DFT results

We ran mBJ on BeZnO$_{2}$ (Pmn2$_{1}$) (ε$_{biax}$ = -1% in the (001) plane) and found that its calculated min. direct gap is 4.058 eV.
When Sr$_{2}$PdO$_{3}$ (Immm) (ε$_{biax}$ = -0.75% in the (100) plane) is calculated with DFT (PBE), the frequency of the lowest Γ-point optical mode (negative values denote imaginary frequencies) is -152.3 cm⁻¹.
When InB$_{2}$Sb$_{3}$ (P3m1) is calculated with DFT-LDA (remark: doubtful: it includes the strain energy of another functional's geometry), the E$_{form}$ is 0.43 eV per atom.
When hcp osmium (under an applied pressure of 5 GPa) is calculated with r2SCAN meta-GGA, the a is 2.729 Å, the lattice parameter c is 4.307 Å, the calculated density is 22.74 g/cc, the mean nearest-neighbour distance is 2.668 Å, the d$_{min}$(Os–first shell) is 2.668 Å and the longest center-to-vertex distance in the Os coordination polyhedron is 2.729 Å. Experiment gives Os (hexagonal, P63/mmc) at ambient pressure a = 2.73, c = 4.32 Å and a density of 22.5 g/cm³.
We ran SevenNet-0 (machine-learned potential) on CuTiO$_{2}$ (R3m) (remark: doubtful: it relaxed to a cell whose proportions differ from the given one's by over 8%) and found that its volume is 10.4 Å³/atom.
We ran PBE+U on HgFeV$_{3}$O$_{10}$ (C2/m) and found that its a is 23.07 Å, its cell parameter along the b axis is 3.729 Å, its lattice parameter c is 9.825 Å and its angle β between the conventional lattice vectors a and c is 93.70 degrees.
We ran DFT-LDA on beta-lead(IV) oxide and found that its frequency of the lowest Γ-point optical mode (negative values denote imaginary frequencies) is -86.76 cm⁻¹.
When yttrium monobromide (P$\bar{3}$m1) is calculated with LDA+SOC, the density of states within about 0.2 eV of the Fermi energy is 1.375 states/eV per atom and the Fermi velocity averaged over the Fermi surface is 2.028 10⁵ m/s.
We ran DFT (PBEsol) on GaB2As3 (P3m1) and found that its G$_{H}$ is 73.04 GPa, its Young's modulus (Voigt–Reuss–Hill average) is 177.4 GPa, its second-order elastic constant C$_{11}$ is 197.6 GPa, its second-order elastic constant C$_{12}$ is 48.04 GPa, its second-order elastic constant C$_{13}$ is 47.85 GPa and its second-order elastic constant C$_{33}$ is 255.2 GPa.
We ran SevenNet-0 (machine-learned potential) on Ni$_{2}$PtPd (Pmmm) (remark: without LO-TO splitting) and found that its maximum zone-center phonon frequency (no LO-TO splitting) is 227 cm⁻¹.
When MgCu2-type CaAl$_{2}$ (under an applied pressure of 0.5 GPa) is calculated with DFT (PBEsol), the volume is 20.7 Å³/atom. When CaAl2 (Fd-3m) at ambient pressure is measured, the volume is 21.49 Å³/atom (diffraction).
When Ga6Al2NP7 (Pm) (+0.8% biaxial strain in the (100) plane) is calculated with rSCAN, the calculated min. direct gap is 1.052 eV.